Computed values

With DFT-HSE06, we obtain for Bi1 Ge1 Te3 (space group #148) a theoretical VBM–CBM gap of 0.83 eV.

With DFT-HSE06, we obtain for K2 O6 S2 (space group #150) a theoretical VBM–CBM gap of 7.02 eV.

With DFT-HSE06, we obtain for Ga1 P1 Se1 Si1 (space group #160) a theoretical VBM–CBM gap of 1.21 eV.

With DFT-HSE06, we obtain for Ba2 Ga1 Rb1 Se4 (space group #62) a theoretical VBM–CBM gap of 3.39 eV.

With DFT-HSE06, we obtain for Pd1 Se3 Si1 (space group #12) a theoretical VBM–CBM gap of 1.83 eV.

Calculations on Lu1 O6 Pb2 Ta1 (space group #146) with DFT-r2SCAN yield a theoretical VBM–CBM gap of 3.46 eV.

With DFT-HSE06, we obtain for Ca3(BO3)2 (space group Pnnm) a theoretical VBM–CBM gap of 6.20 eV.

Calculations on Be2 Pd1 S3 (space group #131) with DFT-HSE06 yield a theoretical VBM–CBM gap of 2.50 eV.

Calculations on F1 Hf2 In1 N4 Na2 (space group #166) with DFT-HSE06 yield a theoretical VBM–CBM gap of 3.77 eV.

Calculations on B16 Hf1 Lu3 Os1 V3 (space group #6) with DFT-HSE06 yield a theoretical VBM–CBM gap of 0.00 eV.

With DFT-r2SCAN, we obtain for Ag1 Cu1 In2 S4 (space group #4) a theoretical VBM–CBM gap of 0.51 eV.

With TASK, we obtain for ordered Mg0.25Zn0.75O (space group #156) a theoretical VBM–CBM gap of 2.59 eV. Measurements on Mg0.25Zn0.75O (alloy, P63mc) find a band gap of 3.83 eV (film, optical absorption).

Calculations on I1 Sb1 Te1 (space group #62) with HSE06 with spin-orbit coupling yield a theoretical VBM–CBM gap of 1.25 eV. Experimentally, I1 Sb1 Te1 (phase not stated) has an optical gap of 1.28 eV (in the basal plane, E perpendicular to c).

With DFT-HSE06, we obtain for Sn(NH3)ICl (space group P-1) a theoretical VBM–CBM gap of 2.54 eV.

Calculations on stannite Ag2ZnGeS4 with DD-r2SCANH with spin-orbit coupling yield a theoretical VBM–CBM gap of 1.96 eV. As measured, it has a band gap of 2.5 eV (tetragonal).

Calculations on Ca4 Te3 Zn2 (space group #164) with vdW-DF-cx yield a theoretical VBM–CBM gap of 0.00 eV.

Calculations on YRhTe (space group F-43m) with DFT-HSE06 yield a theoretical VBM–CBM gap of 0.97 eV.

Calculations on chalcopyrite AuInS2 with r2SCAN+rVV10 yield a theoretical VBM–CBM gap of 0.00 eV.

With DFT-HSE06, we obtain for Zn3AsP (space group I41/acd) a theoretical VBM–CBM gap of 1.17 eV.

With DFT-HSE06, we obtain for CuAl4As3Te2 (space group I-4m2) a theoretical VBM–CBM gap of 1.46 eV.

With DFT-HSE06, we obtain for Er1 F3 O3 Rb2 Se1 (space group #160) (remark: 4f levels left out) a theoretical VBM–CBM gap of 6.46 eV.

With G0W0 with spin-orbit coupling, we obtain for cubic ZnIn2S4 a theoretical VBM–CBM gap of 2.59 eV. When ZnIn2S4 (Fd-3m) is measured, the band gap is 2.4 eV (spinel, 80 K, photoluminescence and resonant Raman).

With DFT-HSE06, we obtain for Gd2 O7 Te2 (space group #227) a theoretical VBM–CBM gap of 2.05 eV.

With r2SCAN+rVV10, we obtain for Nb4 Sc1 Te4 (space group #87) a theoretical VBM–CBM gap of 0.00 eV.